Compound; Space group; expt.; Theory; Remark; Result
hexagonal CuGaSe2; P63/mmc, hexagonal; CuGaSe2 (I-42d): volume 21.76 Å³/atom (293 K, diffraction); PBE+U; -; volume 23.7 Å³/atom
orthorhombic In2GaAlN4; Aem2, orthorhombic; -; PW91; doubtful: it includes the strain energy of another functional's geometry; energy relative to the I-4 order 5.825 meV/atom